First-principles data

D022 ZrAl3 (space group I4/mmm), gallium-on-aluminum substitution (Ga_Al) (site 2 of 2), 1 of 27 replaced by DFT-PBE => average DOS within approximately ±0.4 eV of the Fermi level 0.358 states/eV per atom
WOs2Al (space group Fm-3m), lead-on-aluminum substitution (Pb_Al), 1 of 8 replaced by DFT-r2SCAN (remark: doubtful: it includes the strain energy of another functional's geometry) => energy of substitution 4.93 eV
Ge3C (space group P3m1) by PET-OMat-S (machine-learned potential) => VRH shear modulus G 43.07 GPa, Hill-averaged Young's modulus 109.9 GPa, elastic modulus C11 124.0 GPa, elastic modulus C12 50.35 GPa, elastic modulus C13 54.74 GPa, elastic modulus C33 178.3 GPa
In6P3As2Sb (space group P1), neutral arsenic self-interstitial (As_i), 24-atom simulation cell, with respect to the elemental phases by revTPSS (remark: doubtful: it includes the strain energy of another functional's geometry) => energy of formation 2.36 eV
ZnSe(110), thickness t = 6.1 Å by AM05 => E_vac − E_VBM 5.78 eV [experimental value: ionisation energy = 6.82 eV ((110) face, photothreshold)]
Ga3AlAs4 (space group P-4m2), Si substituting for Ga (site 1 of 2), under +1% of biaxial strain in the (001) plane, 1 in 12 by DFT-PBEsol (remark: doubtful) => energy of substitution 1.21 eV
CoAl6(100) (space group C2/m), thickness t = 12.9 Å by DFT-PBE => work function 4.13 eV
V2S3Se (space group P3m1) by PBE+D3(BJ) => average DOS within approximately ±0.4 eV of the Fermi level 0.489 states/eV per atom, spin polarization around the Fermi energy -14.98 %, largest on-site spin moment 0.731 μB
laffittite (AgHgAsS3), lithium-on-mercury substitution (Li_Hg), 16.7% Li doping by revTPSS => calculated maximum gap around the Fermi energy 1.358 eV, calculated HOMO-LUMO gap 0.000 eV [experimental value: undoped AgHgAsS3 (Cc): band gap = 1.9 eV (powder)]
NbP (space group I41md), (110) surface, 7.1 Å film by DFT-PBE => avg. NN distance r_NN 2.467 Å, separation of the film's two opposite outermost atomic planes 6.030 Å, separation of the closest pair of atoms 2.392 Å
AuAsTe2(11-20) (space group P3m1), thickness t = 7.0 Å by DFT-PBE (remark: doubtful: it includes the strain energy of another functional's geometry) => surface energy 0.06 J m⁻²
Hf2RuNi (space group P4/mmm) by DFT-PBEsol => elastic modulus C13 132.7 GPa, elastic modulus C33 254.5 GPa, elastic modulus C44 63.63 GPa, ν_H 0.332, polycrystalline longitudinal sound velocity 4.520 km/s, transverse sound velocity v_t of the polycrystalline aggregate 2.268 km/s